EuMn2O5 (Pbam): calculated and measured properties

Density
- expt.: 6.32 g/cm³ (X-ray)
- calculated, r2SCAN: 6.33 g/cm³
- calculated, r²SCAN+U: 6.25 g/cm³

Volume
- expt.: 11.26 Å³/atom (diffraction)
- calculated, r2SCAN: 11.21 Å³/atom
- calculated, r²SCAN+U: 11.36 Å³/atom